Calculated properties

At the DFT-HSE06 level, Sr2BiScO6 (space group P21/c) shows a total magnetic moment per atom of 0.00 Bohr magnetons per atom. According to DFT-r2SCAN, Fe4CoBi2 (space group I4/mcm) has a total magnetic moment per atom of 1.88 Bohr magnetons per atom. At the DFT-r2SCAN level, Ta3CdP2S2 (space group P63/mmc) shows a total magnetic moment per atom of 0.00 Bohr magnetons per atom. According to HSEsol, CuMg30BSe32 (space group P-43m) has a total magnetic moment per atom of 0.00 Bohr magnetons per atom. According to DFT-r2SCAN, Mn2CoSb (space group P4/nmm) has a total magnetic moment per atom of 0.48 Bohr magnetons per atom. As measured, Mn2CoSb (F-43m) has a saturation moment per atom of 0.98 μB (polycrystal, 5 K, SQUID). At the r²SCAN+rVV10 level, Mg3N6Te2 (space group R-3) shows a total magnetic moment per atom of 0.00 Bohr magnetons per atom. At the DFT-r2SCAN level, MgZrO3 (space group R3c) shows a total magnetic moment per atom of 0.00 Bohr magnetons per atom. According to r²SCAN+rVV10, α-AgF2 (space group Pbca) has a total magnetic moment per atom of 0.00 Bohr magnetons per atom.